According to HSE06, YTi4N6 (space group Cmcm, no. 63) has a computed band gap of 0.0 eV.
At the HSE06 level, NdNbO4 (space group C2/c, no. 15) (remark: 4f levels left out) shows a computed band gap of 5.3 eV.
According to GW (G0W0 from r²SCAN), TiTaSbO6 (space group P-1, no. 2) has a computed band gap of 4.2 eV.
At the HSE06 level, CdGa4Sb4S (space group R3m, no. 160) shows a computed band gap of 0.8 eV.
At the r2SCAN level, Hf16Ti16C32F (space group R3m, no. 160) (non-spin-polarized) shows a computed band gap of 0.0 eV.
At the DD-RSH-CAM with spin-orbit coupling level, ordered Mg0.5Hg0.5Te (space group I-42d, no. 122) shows a computed band gap of 1.7 eV.
At the r2SCAN level, Hf2Co2Zn (space group P4/mbm, no. 127) shows a computed band gap of 0.0 eV.
At the r²SCAN+rVV10 level, Pt3Sb4Te2 (space group P31m) shows a computed band gap of 0.0 eV.
At the GW (G0W0 from r²SCAN) level, Sr2SeBr2 (space group P-3m1, no. 164) (start: r²SCAN) shows a computed band gap of 5.4 eV.
At the DD-RSH-CAM with spin-orbit coupling level, Sc2Se2S (space group C2/m, no. 12) shows a computed band gap of 1.7 eV.
According to DD-r²SCANH, Ca6TiO8 (space group Fm-3m, no. 225) has a computed band gap of 6.5 eV.
According to an optimally tuned hybrid with spin-orbit coupling, Ga2GeSe (space group I-42d, no. 122) has a computed band gap of 1.2 eV.
According to HSE06, Pb6SiO8 (space group F-43m, no. 216) has a computed band gap of 3.1 eV.
At the r²SCAN+rVV10 level, Sc9O5Te5 (space group P4/n, no. 85) shows a computed band gap of 0.0 eV.
According to r2SCAN, LaMnSbO6 (space group P312, no. 149) has a computed band gap of 3.0 eV.
At the r²SCANh level, LuIn24Al7N32 (space group P1, no. 1) shows a computed band gap of 1.4 eV.
According to DD-RSH-CAM with spin-orbit coupling, tetragonal SrHfO3 has a computed band gap of 7.0 eV. When SrHfO3 (cubic perovskite, Pm-3m) is measured, the band gap is 6.1 eV.
According to r2SCAN, Ru36O (space group P3m1, no. 156) (non-spin-polarized) has a computed band gap of 0.0 eV.
At the HSE06 level, La2MgO4 (space group Cmce, no. 64) shows a computed band gap of 4.8 eV.
According to r²SCANh, Ag7Cd4PdGe4S16 (space group P1, no. 1) has a computed band gap of 1.4 eV.
At the HSE06 level, ordered InSe0.5S0.5 (space group R3m, no. 160) shows a computed band gap of 1.3 eV.
At the HSE06 level, CaTaO2N (space group Pmc21, no. 26) shows a computed band gap of 2.7 eV. Experiment gives CaTaO2N (perovskite, Pnma) an optical gap of 2.4 eV (powder, from absorption onset wavelength, diffuse reflectance).
At the DD-r²SCANH with spin-orbit coupling level, In2TeS2 (space group Cmc21, no. 36) shows a computed band gap of 1.9 eV.
According to HSE06, Sr3Zn2Sb4 (space group C2/m, no. 12) has a computed band gap of 0.0 eV.
At the DD-r²SCANH with spin-orbit coupling level, enargite Cu3AsS4 shows a computed band gap of 0.6 eV. In experiments on Cu3AsS4 (Pmn21), the band gap is 1.24 eV.
According to r2SCAN, Ba24Cr7O44(SeO4) (space group Cm, no. 8) has a computed band gap of 0.9 eV.
According to HSE06, PtSc6S4 (space group Cmcm, no. 63) has a computed band gap of 0.0 eV.
At the HSE06 level, BaCaTi2O6 (space group Amm2, no. 38) shows a computed band gap of 3.7 eV.
According to G0W0 with spin-orbit coupling, Be2Si2As3P (space group C2) has a computed band gap of 1.8 eV.
At the HSE06 level, BiGaO4 (space group Cmmm, no. 65) shows a computed band gap of 1.1 eV.
At the r²SCAN+rVV10 level, CsAsSe3 (space group P21, no. 4) shows a computed band gap of 1.6 eV.
At the DD-r²SCANH with spin-orbit coupling level, K2MgTe2 (space group Ibam) shows a computed band gap of 4.2 eV.